{"compound": "Br6 Te1 Tl2", "space_group": "P4/mnc", "experiment": "volume = 33.10 Å³/atom (diffraction)", "method": "vdW-DF-cx", "volume [Å³/atom]": 32}